Computed values

beta-LiAl [Fd-3m] by r²SCAN -> density of states within about 0.2 eV of the Fermi energy 0.138 states/eV per atom, shear modulus (VRH average) 40.73 GPa, polycrystalline Young's modulus (Hill) 96.24 GPa, single-crystal elastic constant C11 79.49 GPa, single-crystal elastic constant C12 35.77 GPa, single-crystal elastic constant C44 61.72 GPa
zinc-blende GaAs [F-43m], -1.2% uniaxial strain along [110] by GFN1-xTB (tight binding) -> volume per atom 23.9 Å³/atom; vs observed: unstrained GaAs (F-43m): volume = 22.59 Å³/atom (diffraction)
aluminium diboride (AlB2) [P6/mmm] by GGA-PBE -> volume per atom 8.6 Å³/atom
ScSe [P63/mmc] by PET-OMAD-S (machine-learned potential) -> shear modulus (VRH average) 40.77 GPa, polycrystalline Young's modulus (Hill) 105.0 GPa, single-crystal elastic constant C11 116.5 GPa, single-crystal elastic constant C12 44.10 GPa, single-crystal elastic constant C13 78.41 GPa, single-crystal elastic constant C33 125.8 GPa